Calculated properties

MgTe (space group F-43m), (110) surface, 11.5 Å film by GGA-PBE → electron affinity χ 3.32 eV
Sc3GaN4 (space group Pm), O substituting for N (next to 5 Sc), 1 in 16 by MACE-MPA-0 (machine-learned potential) (remark: doubtful) → substitution energy E_sub -3.04 eV
monoclinic ordered PtS0.75Se0.75Te0.5 (space group #6) by r2SCAN meta-GGA (remark: doubtful: it includes the strain energy of another functional's geometry) → ΔEf -0.40 eV per atom
CuPt-ordered InGaAs2 (space group R3m), P substituting for As (next to 1 Ga and 3 In), 1 in 14 by HSE06 hybrid DFT → calculated maximum gap around the Fermi energy 0.716 eV, calculated occupied-unoccupied gap 0.716 eV; vs measured: Ga0.5In0.5As (alloy): band gap = 0.8 eV (polycrystal, 100 K, direct, n = 5e16 to 2.5e18 cm-3, photoconductivity)
trigonal Hf2Zr2CN3 (space group #164) by MACE-MPA-0 (machine-learned potential) → volume 12.3 Å^3/atom
TiW2 (space group Fmmm), (100) surface, 7.8 Å film by GGA-PBE → calculated bandgap energy 0.00 eV
triclinic LiCuPO4 (space group #2), N_O (site 3 of 8), 1 in 16 by HSE03 (remark: doubtful) → calculated maximum gap around the Fermi energy 1.808 eV
orthorhombic ordered Sn0.25Ge0.75 (space group #31) by HSE03 → calculated occupied-unoccupied gap 0.058 eV
FeSi, film, in (001) orientation,, about 9 Å thick, with Ru for the outermost Fe by GGA-PBE (remark: doubtful) → work function Φ 4.28 eV
cubic KNaSbNbO6 (space group #216) by GGA-PBE → elastic Debye temperature θD 671.1 K
AlAs by GGA-PBEsol → volume 22.9 Å^3/atom; vs measured: volume = 22.67 Å³/atom (diffraction)
hexagonal SnMoSe4 (space group #187), Sb_Sn, 1 in 4 by rev-vdW-DF2 → lattice constant a 3.477 Å, c 13.22 Å, average nearest-neighbor distance at the 6-coordinate dopant site 2.787 Å, change in average atomic volume 0.636 %